DFT results

Calculations on tetragonal LuTiH4 (lutetium titanium hydride) (space group P4/mmm) with PBE yield a density of states within about 0.4 eV of the Fermi level of 0.312 states/eV per atom and an energy of mixing from LuH2 and TiH2 in the Fm-3m structure of 37.18 meV/atom.
With PBE+D3(BJ), we obtain for bcc elemental potassium (-0.8% biaxial strain in the (110) plane) a volume of 68 Å³ per atom. In experiments on unstrained K (Im-3m), the volume is 72.23 Å³/atom (78 K, diffraction).